First-principles data

LDA predicts that YVS4 (space group P-1) (at 1 GPa) has a volume of 21.4 A^3/atom.

r2SCAN+rVV10 gives niobium carbide (space group #221) a volume of 14.1 A^3/atom. As measured, NbC (Fm-3m) has a volume of 11.16 Å³/atom (diffraction).

PBEsol gives Cd5Ag (space group P-6m2) a volume of 19.7 A^3/atom.

HSE06 predicts that VRu₂Si (space group #225) (under 10 GPa) (remark: not the ground state) has a volume of 12.3 A^3/atom.

HSE06 predicts that YScCd (space group #107) has a volume of 26.1 A^3/atom.

WC gives YNi₂Zn₄ (space group #139) a volume of 14.0 A^3/atom.

rVV10 predicts that Sc₂HfS₄ (space group #65) has a volume of 20.0 A^3/atom.

HSE06 predicts that Ti₈CuAgZn₂ (space group #139) has a volume of 16.2 A^3/atom.

PBEsol predicts that SrZrP₂O₈ (space group #12) has a volume of 13.9 A^3/atom.

MACE-MPA-0 (machine-learned potential) gives Sc₃RhAl₃Si₂ (space group #189) a volume of 17.0 A^3/atom.

PBEsol gives B4P2AsSb (space group Pmm2) (at 15 GPa) a volume of 12.3 A^3/atom.

r2SCAN+D3(BJ) predicts that HfVGa (space group #129) has a volume of 16.5 A^3/atom.

HSE06+D3(BJ) gives SnMoS₄ (space group #6) a volume of 19.2 A^3/atom.

HSE06 gives CaInSeS (space group #160) a volume of 24.7 A^3/atom.

r²SCAN gives ZnNbF₆ (space group #149) a volume of 12.8 A^3/atom.

HISS gives LaAg₂In (space group #225) a volume of 23.6 A^3/atom. In the lab, it shows a volume of 22.90 Å³/atom (diffraction).

LDA gives GaAl₃AsP₂Sb (space group #8) a volume of 22.5 A^3/atom.

r2SCAN+SOC predicts that InGa3AsSb3 (space group Cm) (at 6 GPa) has a volume of 21.5 A^3/atom.

PET-OMAD-S (machine-learned potential) predicts that In₂Ga₂AlAs₅ (space group #119) has a volume of 24.9 A^3/atom.

EAM (force field) predicts that PdAg₃ (space group #221) has a volume of 16.3 A^3/atom.

MACE-MPA-0 (machine-learned potential) gives LaCd (space group Cmcm) a volume of 30.5 A^3/atom. Experiment gives LaCd (Pm-3m) a volume of 29.66 Å³/atom (diffraction).

TM predicts that B2 PdCu (space group Pm-3m) (-1% biaxial strain in the (111) plane) has a volume of 12.9 A^3/atom. In the lab, unstrained PdCu (Pm-3m) shows a volume of 13.34 Å³/atom (diffraction).

r²SCAN gives In₂BN₂P (space group #44) a volume of 14.3 A^3/atom.

r²SCAN gives KInCl₃ (space group #146) a volume of 31.7 A^3/atom.

r²SCAN predicts that RbMgBi (space group #129) (ε_biax = -2.25% in the (110) plane) has a volume of 34.8 A^3/atom.

HSE06 predicts that SrAg2GaSn (space group Imm2) has a volume of 23.9 A^3/atom.

r²SCAN predicts that LiO (space group C2/m) (-3.6% uniaxial strain along [010]) has a volume of 8.6 A^3/atom. As measured, unstrained LiO (P63/mmc) has a volume of 8.37 Å³/atom (diffraction).

PET-MAD-S 1.6 (machine-learned potential) gives HfZr4TaN6 (space group P3m1) a volume of 11.7 A^3/atom.

LDA gives LaMgAsO (space group #129) a volume of 19.5 A^3/atom.

r²SCAN gives ZrTiN2 (space group Pmmn) a volume of 10.9 A^3/atom.

TPSS predicts that Sr₂Li₂SSeF₂ (space group #99) has a volume of 18.5 A^3/atom.

r²SCAN gives MnInSi (space group #47) a volume of 18.4 A^3/atom.